Computed values

Formula  Symmetry  System  Theory  Average volume per atom [Å³/atom]  observed
CaGe2  P-3m1  -  revTPSS  22.9  -
Ag<sub>2</sub>Cu<sub>2</sub>PBr  P4mm  -  LDA  17.3  -
ZrCo<sub>6</sub>Ge<sub>4</sub>Si<sub>2</sub>  P-6m2  -  vdW-DF-cx  12.7  -
TiO2  Fd-3m  at 1.5 GPa  WC  23.9  TiO2 (P42/mnm) at ambient pressure: volume = 10.39 Å³/atom (diffraction)
wurtzite aluminum antimonide  -  -2.4% equibiaxial strain in (11-20)  GGA-PBE  29.3  unstrained AlSb (F-43m): volume = 28.86 Å³/atom (diffraction)
PtPdAuIn  Pmm2  -0.5% equibiaxial strain in (001)  GGA-PBE  17.2  -
PdIrSi  P-62m  -  LDA  13.7  -
ordered Sn<sub>0.25</sub>Si<sub>0.25</sub>Ge<sub>0.5</sub>  P3m1  -  LDA  23.9  -
Y<sub>2</sub>AlGaO<sub>6</sub>  R3  -  MACE-MPA-0 (machine-learned potential)  12.1  -
Co<sub>2</sub>NiGe<sub>6</sub>  P-3m1  -  LDA  14.4  -
ScGaAlN<sub>3</sub>  Imm2  -  GGA-PBE  10.0  -
tetragonal Au₂ZnGeS₄  I4̄2m, tetragonal  P = 1.5 GPa  GGA-PBEsol  20.5  -
Cd<sub>4</sub>NSbBr<sub>2</sub>  I-4m2  -  GGA-PBEsol  23.5  -
Sm<sub>3</sub>Ni<sub>2</sub>Hg<sub>2</sub>  Pnma  -  GGA-PBE  22.9  -
B20 RuGe  P2<sub>1</sub>3  P = 2 GPa  BLYP  15.6  -
CdI2-type magnesium iodide  P-3m1  -1% equibiaxial strain in (0001)  LDA  31.1  unstrained MgI2 (P-3m1): volume = 34.18 Å³/atom (150 K, diffraction)
defect chalcopyrite CdAl<sub>2</sub>Te<sub>4</sub>  -  -  PET-OMat-S (machine-learned potential)  33.8  -
cubic cesium lead fluoride  -  +0.75% equibiaxial strain in (001)  GGA-PBE  23.8  unstrained CsPbF3 (Pm-3m): volume = 22.12 Å³/atom (diffraction)
PbCdSe<sub>2</sub>  P-6m2  -  PBE+D3(BJ)  33.6  -
La<sub>2</sub>ZnVO<sub>6</sub>  P4/mmm  -  PET-OMat-S (machine-learned potential)  12.3  -
CSi3  P3m1  -0.5% uniaxial strain along [0001]  GGA-PBEsol  14.4  -
SnTi<sub>3</sub>Se<sub>8</sub>  P-4  -  SevenNet-0 (machine-learned potential)  29.6  -
Ca2HfSnO6  Fm-3m  at 4.5 GPa  GGA-PBE  13.3  -
24R-SiC  R3m  +2.4% uniaxial strain along [1-100]  PET-OMAD-S+D3(BJ) (machine-learned potential)  10.3  unstrained SiC (24-layer polytype, R3m): volume = 10.37 Å³/atom (diffraction)
Mg<sub>3</sub>Zn<sub>5</sub>S<sub>7</sub>Se  P3m1  +1% equibiaxial strain in (11-20)  GGA-PBEsol  21.1  -
Li<sub>2</sub>TaPO<sub>6</sub>  R3  -  CHGNet 0.3.0+D3(BJ) (machine-learned potential)  9.4  -
Ba<sub>2</sub>TiSnO<sub>6</sub>  Fm-3m  P = 3 GPa  r2SCAN+rVV10  13.1  -
Sr<sub>2</sub>ZrPbO<sub>6</sub>  P4/mmm  -  LDA  14.2  -
B2 YRh  Pm-3m  -  GGA-PBEsol  19.3  volume = 19.77 Å³/atom (diffraction)
defect chalcopyrite zinc indium telluride  -  -0.8% equibiaxial strain in (001)  PBE+D3  33.5  -
CuAu-I ordered In<sub>0.5</sub>Ga<sub>0.5</sub>As  -  +1.5% equibiaxial strain in (001)  GGA-PBE  27.0  -
PtPdSi<sub>2</sub>  Pmn2<sub>1</sub>  -  PET-MAD-S 1.6 (machine-learned potential)  14.9  -